Calculated properties

Q: What does PBE+D3(BJ) give for CdSn2ZnO4 [P4/nmm]?
A: The average volume per atom is 15.5 Å³/atom.

Task: estimate the DFT-PBE result for BeCd2ZnSe4 [Pm] (+1.5% (100) biaxial strain).
Answer: average volume per atom 25.2 Å³/atom

When Li2ThN2 (P-3) at ambient pressure is measured, the volume is 13.11 Å³/atom (diffraction).
Q: What does r2SCAN+rVV10 give for Li2ThN2 [P-3] (under 9 GPa pressure)?
A: The average volume per atom is 12.1 Å³/atom.

Task: estimate the WC result for Ga3PSb2 [Imm2].
Answer: average volume per atom 25.6 Å³/atom

Q: What does DFT-PBEsol give for Ti3Cr2N5 [C2/m] (-0.8% (010) biaxial strain)?
A: The average volume per atom is 8.8 Å³/atom.

Task: estimate the DFT-PBEsol result for HfNbCN [P4/mmm].
Answer: average volume per atom 11.2 Å³/atom

Experiment gives unstrained SiO2 (P6222) a volume of 13.23 Å³/atom (diffraction).
Task: estimate the BKS (force field) result for high quartz (silicon dioxide) (+1.5% (0001) biaxial strain).
Answer: average volume per atom 13.9 Å³/atom

Task: estimate the DFT-PBEsol result for ordered Sn0.5Ge0.25Si0.25O2 [Cmmm] (-1.5% (010) biaxial strain).
Answer: average volume per atom 10.1 Å³/atom

Q: What does SevenNet-l3i5 (machine-learned potential) give for Ru4RhCo3 [Pmm2] (+2% (001) biaxial strain)?
A: The average volume per atom is 13.1 Å³/atom.

Task: estimate the PET-MAD-S 1.6 (machine-learned potential) result for Ga3AlN2As2 [P3m1] (at 10 GPa).
Answer: average volume per atom 15.2 Å³/atom

Task: estimate the PBE+U result for MgFe2Al2O6 [Pnnm].
Answer: average volume per atom 11.7 Å³/atom

Measurements on LaNi2 (Fd-3m) find a volume of 16.29 Å³/atom (diffraction).
Q: What does MACE-MPA-0 (machine-learned potential) give for C15 LaNi2 [Fd-3m]?
A: The average volume per atom is 16.6 Å³/atom.

Task: estimate the DFT-PBEsol result for CoNi3Cu2Sn6 [P-3m1].
Answer: average volume per atom 17.1 Å³/atom

Q: What does CHGNet 0.3.0 (machine-learned potential) give for PbCdS2 [P3m1]?
A: The average volume per atom is 29.9 Å³/atom.

As measured, Mg4Ta2O9 (P-3c1) has a volume of 10.82 Å³/atom (diffraction).
Task: estimate the MACE-MPA-0 (machine-learned potential) result for corundum-type Mg4Ta2O9.
Answer: average volume per atom 11.2 Å³/atom

Q: What does PET-OMat-S (machine-learned potential) give for Ir7Ni [C2/m] (+2.4% (100) biaxial strain)?
A: The average volume per atom is 14.6 Å³/atom.